Calculations on Pd2MnPt3Ni2 (Cmmm) (keeping the Fe2MnPt3Ni2 lattice) with PBEsol yield an average distance from each atom to its closest neighbor of 2.594 Å and an average Pd-site bond length (12 nearest neighbors) of 2.628 Å.
In experiments on unstrained CsCl (Pm-3m), the band gap is 8.1 eV. Calculations on α-CsCl (Pm-3m) (-1% biaxial strain in the (111) plane) with PBE0@PBE yield a calculated band gap of 7.40 eV.
Calculations on KYTi2O6 (Amm2) (keeping the KYHf2O6 lattice) with PBEsol yield an average electron effective mass of 3.33 mₑ.
Calculations on rock-salt BaS (uniaxial ε_[110] = +2%, ε_⊥ = 0) with PW91 yield a total energy per atom referenced to zero strain of 2.863 meV atom⁻¹ and a uniaxial tensile stress (negative in compression) of 1.400 GPa.
With PET-OMat-S (machine-learned potential), we obtain for ordered Hf0.75Zr0.25O2 (Pmm2) (under biaxial strain of +1.6% in the (001) plane) a total energy per atom referenced to zero strain of 9.918 meV atom⁻¹ and a mean in-plane stress σ_∥ (positive = tensile) of 8.520 GPa.
Calculations on ordered GaSe0.75S0.25 (P3m1) (under biaxial strain of -2.4% in the (0001) plane) with PBE+D3(BJ) yield an out-of-plane strain normal to (0001) of 1.428 %.
With r2SCAN, we obtain for CO2 (P6222) an average electron effective mass of 1.22 mₑ.
Calculations on YSc6InN8 (C2/m) with PET-OMat-S (machine-learned potential) yield a G_Hill of 130.9 GPa and a Young's modulus (Voigt–Reuss–Hill average) of 317.3 GPa.
Calculations on BaNbO3 (P63/mmc) with SevenNet-l3i5 (machine-learned potential) yield an E_f of -2.68 eV/atom.
Calculations on W2Mo2Se7Te (Pm) with optB88-vdW yield a V/N of 22.3 Å3/atom.
With vdW-DF-cx, we obtain for Ba2TiTaO6 (P4/mmm) (under biaxial strain of -0.75% in the (001) plane) a V/N of 13.1 Å3/atom.
With PBE, we obtain for SnC (Fm-3m) a c44 of 111.9 GPa, an isotropic Poisson ratio (VRH) of 0.204, a polycrystalline longitudinal sound velocity of 5.810 km s⁻¹, a transverse sound velocity v_t of the polycrystalline aggregate of 3.542 km s⁻¹ and a Debye temperature from elastic constants of 485.3 K.
With PBEsol, we obtain for ordered GaAs0.5Sb0.5 (Pmm2) (keeping the Al2AsSb lattice) a near-Fermi-level density of states (DOS, window half-width ≈ 0.2 eV) of 0.373 states/eV per atom.
With LDA, we obtain for antifluorite K2Te an isotropic Poisson ratio (VRH) of 0.308, a polycrystalline longitudinal sound velocity of 3.125 km s⁻¹, a transverse sound velocity v_t of the polycrystalline aggregate of 1.646 km s⁻¹ and a Debye temperature from elastic constants of 158.0 K.
With r2SCAN, we obtain for Y4AgHg2In (R-3m) (+1.12% shear strain between [0001] and [11-20]) a near-Fermi-level density of states (DOS, window half-width ≈ 0.2 eV) of 0.745 states/eV per atom, a total energy per atom referenced to zero strain of 0.296 meV atom⁻¹ and a shear stress σ_s of 0.311 GPa.
Calculations on Sr2NCl (R-3m) (under biaxial strain of -2% in the (0001) plane) with PBEsol yield a calculated band gap of 1.73 eV.
Calculations on ordered GaAs0.5P0.5 (Cm) (uniaxial [001] strain of -2%) with PET-OMat-S (machine-learned potential) yield a total energy per atom referenced to zero strain of 4.008 meV atom⁻¹ and a uniaxial tensile stress (negative in compression) of -2.901 GPa.
With PBE, we obtain for MnN (I-4m2) (biaxially strained by +1.5% in the (001) plane, cell otherwise fixed) an average distance from each atom to its closest neighbor of 1.881 Å, a d_min(Mn–first shell) of 1.881 Å and a distance from Mn to its farthest first-shell neighbor of 1.881 Å.
With PBE, we obtain for B2AlP2As (P3m1) (uniaxial [0001] strain of -1.2%) (remark: without LO-TO splitting) a highest phonon wavenumber at q = 0 (without LO–TO splitting) of 755 cm-1.
Calculations on FeNiSn2 (P6/mmm) with PW91 yield a near-Fermi-level density of states (DOS, window half-width ≈ 0.4 eV) of 0.669 states/eV per atom, a near-E_F spin polarization of -13.07 % and a largest local magnetic moment (spin contribution) of 2.026 μB.
With r2SCAN, we obtain for MgCdZnO3 (P21) (biaxially strained by +3% in the (001) plane, cell otherwise fixed) an average electron effective mass of 0.24 mₑ.
Experimentally, unstrained La (Fm-3m) has a volume of 37.13 Å³/atom (diffraction). With BLYP, we obtain for hcp La (P63/mmc) (under biaxial strain of -0.8% in the (0001) plane) a V/N of 39.9 Å3/atom.
With LDA, we obtain for ordered Hf0.25Zr0.75O2 (C222) a G_Hill of 39.53 GPa, a Young's modulus (Voigt–Reuss–Hill average) of 111.2 GPa, an isotropic Poisson ratio (VRH) of 0.406, a polycrystalline longitudinal sound velocity of 6.566 km s⁻¹ and a transverse sound velocity v_t of the polycrystalline aggregate of 2.611 km s⁻¹.
Calculations on triclinic Mn4Al11 (under biaxial strain of +1.2% in the (100) plane) with LDA yield a largest local magnetic moment (spin contribution) of 1.025 μB.